Simulation summary

PBE gives Zr2SnO3 (space group P-6m2) (remark: doubtful: it relaxed to a cell whose proportions differ from the given one's by over 8%) an average DOS within approximately ±0.2 eV of the Fermi level of 0.627 states/eV per atom.

PBEsol gives Ga$_3$O$_6$Sc (space group P$\bar{3}$m1, #164) (remark: doubtful) a direction-averaged hole mass m$_h$ (harmonic mean) of 0.727 mₑ.

PBEsol predicts that Lu$_4$O$_3$P$_2$ (space group P$\bar{6}$m2, #187) (on the lattice of La4P2O3) has a mean nearest-neighbor separation of 2.498 Å and a d$_{avg}$ (Lu site to first-shell neighbours) of 2.485 Å.

PBEsol gives CdO$_2$Zn (space group Cm, #8) (-2% biaxial strain in the (001) plane) (remark: doubtful: the gap is so narrow that the bands may be crossed or inverted) a calculated direct band gap of 0.059 eV.

r²SCAN+D3(BJ) gives Mo2SSe2Te (space group Cm) (-1.2% uniaxial strain along [001]) a direction-averaged hole mass m$_h$ (harmonic mean) of 1.107 mₑ, a strain energy E$_s$ of 1.733 meV per atom and a uniaxial stress (tension positive) of -2.113 GPa.

SevenNet-0 (machine-learned potential) predicts that As$_3$Nb$_4$P (space group P1, #1) (P1 order with 38% unlike pairs) has a V/N of 17.6 Å³/atom.

vdW-DF-cx gives GeO$_2$Zn (space group P4/nmm, #129) an electron effective mass m* of 0.49 mₑ.

As measured, BaRuO3 (3C cubic perovskite, Pm-3m) at ambient pressure has a saturation moment per atom of 0.16 μB. PBE predicts that cubic perovskite barium ruthenate (at 2 GPa) (remark: doubtful) has a total magnetic moment per atom of 0.27 Bohr magnetons per atom.

r2SCAN predicts that CoPW (space group Pnma, #62) (+3% uniaxial strain along [010]) has an average DOS within approximately ±0.4 eV of the Fermi level of 0.577 states/eV per atom.

PBEsol predicts that AlZn (space group Cmmm, #65) has an average DOS within approximately ±0.2 eV of the Fermi level of 0.368 states/eV per atom and an average Fermi velocity of 13.47 10⁵ m/s.

In the lab, AlRu2Ta (Fm-3m) shows a = 6.13 Å (powder X-ray diffraction). PBE predicts that Heusler AlRu$_2$Ta (space group Fm$\bar{3}$m, #225) has an a-axis length of 6.183 Å, a D$_{calc}$ of 11.52 g/cc and a mean nearest-neighbor separation of 2.677 Å.

In experiments on GaP (F-43m), the volume is 20.24 Å³/atom (diffraction). LDA gives hexagonal gallium phosphide a V/N of 19.7 Å³/atom.

PBE+U gives HgO$_6$Tl$_5$V (space group P$\bar{3}$1c, #163) a V/N of 18.0 Å³/atom.

PET-MAD-S 1.6 (machine-learned potential) predicts that Cu$_3$HgS$_4$ (space group Pm, #6) (at 4.5 GPa) has a V/N of 18.1 Å³/atom.

PET-OMAD-S (machine-learned potential) gives 3C-SiC (space group F-43m) a total energy with respect to the P3m1 structure of -2.61 meV per atom.

PBE+D3(BJ) predicts that B$_7$N$_8$Sc (space group Imm2, #44) has a V/N of 9.4 Å³/atom.

LDA gives a 2D form of Ge$_2$S$_3$Se$_5$Sn$_2$ (-1.2% biaxial strain in its plane) (remark: doubtful) an ionization potential (IP) of 6.07 eV.

PBE+D3(BJ) gives K$_2$Rb$_2$S$_3$Se$_3$ (space group Cm, #8) an E$_f$ of -0.87 eV atom⁻¹.

PBE predicts that a sheet of AlIn$_4$GaTe$_3$Se$_3$ (+1.5% biaxial strain in its plane) (remark: doubtful) has an ionization potential (IP) of 5.39 eV.

LAK gives HfNb$_2$O$_8$Ti (space group Cmm2, #35) (+4.5% biaxial strain in the (010) plane) a total magnetic moment per atom of 0.17 Bohr magnetons per atom.

When CaLi2 (P63/mmc) is measured, the formation enthalpy is -8.1 kJ/mol (by solution calorimetry). PET-OMAD-S (machine-learned potential) gives CaLi$_2$ (space group I4/mmm, #139) an E$_f$ of 0.01 eV atom⁻¹.

WC gives B1 calcium telluride (-2% uniaxial strain along [001]) a strain energy E$_s$ of 3.847 meV per atom and a uniaxial stress (tension positive) of -2.045 GPa.

r2SCAN predicts that cubic Laves phase lanthanum dialuminide has a V/N of 22.4 Å³/atom.

HSE06 gives Pb$_3$SeTe$_2$ (space group P3m1, #156) a calculated direct band gap of 1.479 eV.